Simulation summary

| crystal | symmetry | system | measured | functional | result |
|---|---|---|---|---|---|
| K3GaV2O8 | P-3m1 | - | - | r2SCAN+rVV10 | magnetic moment 0.00 μB/atom |
| PbLa2S4(100) slab | I-42d | - | - | r2SCAN+rVV10 | ionization potential 5.03 eV |
| Y18Cu6ZrSi5S42(10-11) slab | R3 | - | - | r2SCAN | surface energy 0.79 J/m2 |
| ZrTi4N6 | Cmcm | (130) surface | - | PBEsol | work function 3.33 eV |
| BiGaSe3 | Ama2 | (010) surface | - | band alignment in G0W0 (on r2SCAN's bands) | ionisation energy by G0W0 6.69 eV; electron affinity by G0W0 at the most stable face 4.66 eV |
| Hf2Mn3Si | P63/mmc | - | - | r2SCAN | volume 15.1 Å³/atom |
| Ba3Si2As4 | C2/c | - | - | HSE06 with spin-orbit coupling | excess of the least direct gap over the band gap by HSE06 with spin-orbit coupling 0.07 eV; narrowing of HSE06's band gap by spin-orbit coupling 0.01 eV |
| MgPd7Si2 | I4/mmm | - | - | r2SCAN | density 8.99 g/cm³; energy above competing phases 14 meV/atom; cohesive energy 4.61 eV/atom; states at Fermi level 0.24 per eV per atom |
| Cd2Al2S5 | R3m | - | - | r2SCAN+rVV10 | magnetic moment 0.00 μB/atom |
| sodium monosilicide | C2/c | - | volume = 24.23 Å³/atom (293 K, diffraction) | r2SCAN | volume 23.7 Å³/atom |
| BiPdS | P2_13 | - | - | r2SCAN | density 9.03 g/cm³; energy above competing phases -5 meV/atom; cohesive energy 3.51 eV/atom; states at Fermi level 0.34 per eV per atom |
| PdW7Se16 | P1 | - | - | r2SCAN+rVV10 | theoretical band gap 0.17 eV |
| Ca6MgAg2(101) slab | Immm | - | - | r2SCAN | work function 3.11 eV |
| chalcopyrite beryllium silicon nitride | - | - | BeSiN2 (wurtzite, P63mc): density = 3.12 g/cm³ (pycnometric) | r2SCAN | density 3.25 g/cm³; energy above competing phases -141 meV/atom; cohesive energy 5.91 eV/atom |
| Ba2MgO3 | C2/c | - | - | r2SCAN | formation energy -2.80 eV/atom |
| Mg16Ti7SnO32(001) slab | C2 | - | - | r2SCAN | surface energy 1.27 J/m2 |